BaSrTi2O6 in Amm2, +0.5% uniaxial strain along [100]
functional: PET-MAD-S 1.6 (machine-learned potential)
energy relative to the unstrained cell: 0.216 meV/atom
uniaxial stress, positive in tension: 1.118 GPa

hexagonal CoFe in P-6m2
functional: DFT (PBE)
density of states within about 0.2 eV of the Fermi level: 1.829 states/eV per atom
mean Fermi velocity: 2.447 10⁵ m/s

monoclinic ordered Sn0.5Si0.5O2 in C2, under an applied pressure of 3 GPa
functional: DFT (PBE)
longest distance from Si to its first shell of neighbours: 1.642 Å
change in volume: -13.14 %

monoclinic GaAlSe3 in Cm
functional: DFT (PBEsol)
mean electron effective mass: 0.17 electron masses

trigonal PbSi5 in P3m1
functional: PET-OMat-S (machine-learned potential)
elastic constant C44: 29.57 GPa
Poisson's ratio (Hill average): 0.272
longitudinal speed of sound in a polycrystal: 5.257 km/s
transverse speed of sound in a polycrystal: 2.942 km/s
elastic Debye temperature: 341.1 K

ordered GaTe0.5Se0.5, two-dimensional (2D) nanosheet
functional: r2SCAN meta-GGA
remark: doubtful
ionization potential: 5.80 eV

LiCNS in P63mc
functional: DFT (PBEsol)
volume: 20.3 Å³ per atom

CdFe2O4 in I41/amd
functional: PBE+U
lattice constant a: 6.226 Å
lattice constant c: 8.871 Å

orthorhombic FePtPdNi in Pmmm
functional: r2SCAN meta-GGA
density of states within about 0.2 eV of the Fermi level: 0.550 states/eV per atom
mean Fermi velocity: 4.068 10⁵ m/s
spin polarisation near the Fermi level: -53.96 %
largest spin moment on one atom: 3.567 μB

monoclinic ordered GeS0.25Se0.5Te0.25 in Pm, -1.5% [100] uniaxial strain
functional: DFT-LDA
calculated band gap: 0.67 eV

trigonal In2Sc4N3Sb3 in P3m1
functional: r2SCAN+rVV10
density: 5.280 g/cm³
mean distance to the nearest neighbour: 2.355 Å
lattice constant a: 3.456 Å
lattice constant c: 24.84 Å
mean distance from the Sc site to its first shell of neighbours: 2.726 Å

rhombohedral IGZO (InGaZnO4) in R3m
functional: AM05
remark: doubtful
hole mass (harmonic mean over directions): 1.047 m_e

trigonal CuGeSb2Te5 in P3m1
functional: rev-vdW-DF2
density of states within about 0.2 eV of the Fermi level: 0.466 states/eV per atom

La8O8STe3 in P4/mmm
functional: DFT (PBEsol)
volume: 21.0 Å³ per atom

orthorhombic Al3P2As in C222
functional: GFN1-xTB (tight binding)
energy relative to the I-4m2 order: -4.824 meV/atom

monoclinic Ga4Al3P7 in Cm, in the unit cell of Ga4Al3As7
functional: DFT (PBEsol)
mean electron effective mass: 0.09 electron masses

cubic CoMgAl4O8 in F-43m
functional: DFT (PBEsol)
density: 3.994 g/cm³
mean distance to the nearest neighbour: 1.921 Å
lattice constant a: 8.096 Å
mean distance from the Al site to its 6 nearest neighbours: 1.920 Å

tetragonal NiIn4 in I4/mmm
functional: PET-OMat-S (machine-learned potential)
volume: 22.9 Å³ per atom

cubic cobalt aluminide (CoAl) in P2_13
functional: MACE-MPA-0 (machine-learned potential)
remark: without LO-TO splitting
highest zone-center phonon frequency: 360 cm⁻¹

Fe2PtNi in Pmmm
functional: r2SCAN meta-GGA
net magnetic moment: 1.74 μB per atom

trigonal ZrSi5Ge6 in P3m1
functional: HSEsol
calculated band gap: 0.48 eV

orthorhombic AlB6N6As in Fmm2
functional: r2SCAN+D3(BJ)
density of states within about 0.4 eV of the Fermi level: 0.078 states/eV per atom

trigonal ordered Ge0.25Si0.75 in P3m1, under biaxial strain of -2% in the (10-10) plane
functional: GFN1-xTB (tight binding)
volume: 22.0 Å³ per atom

rhombohedral TaCrC2 in R-3m, in the unit cell of TaWC2
functional: DFT (PBE)
net magnetic moment: 0.47 μB per atom

4H-silicon carbide in P6_3mc, under biaxial strain of -0.75% in the (0001) plane
functional: DFT-LDA
energy relative to the unstrained cell: 2.418 meV/atom
mean in-plane stress, positive in tension: -4.777 GPa

rhombohedral PbSi5N8 in R-3m
functional: DFT (PBE)
remark: doubtful
hole mass (harmonic mean over directions): 1.010 m_e

cubic Sr3AsSb in Pm-3m, under an applied pressure of 2 GPa
functional: BLYP
volume: 38.9 Å³ per atom

GeSb2SeTe3, sheet
functional: HSE06@PBE
remark: doubtful
electron affinity: 3.72 eV

Ti3Cr3S in Cm, +2.4% biaxial strain in the (010) plane, other dimensions held
functional: DFT-LDA
mean distance to the nearest neighbour: 2.309 Å
shortest distance from Ti to its first shell of neighbours: 2.399 Å
longest distance from Ti to its first shell of neighbours: 3.141 Å

cubic ruthenium monosilicide (RuSi) in F-43m
functional: GW (G0W0@PBEsol)
calculated band gap: 0.37 eV
experimental value: RuSi (P213): band gap 0.31 eV (activated resistivity)

monoclinic SnGeBi2Te5 in Cm
functional: optB88-vdW
calculated band gap: 0.00 eV

tetragonal ordered Sc0.5Al0.5N in P4/mmm
functional: RPBE
remark: without LO-TO splitting
highest zone-center phonon frequency: 604 cm⁻¹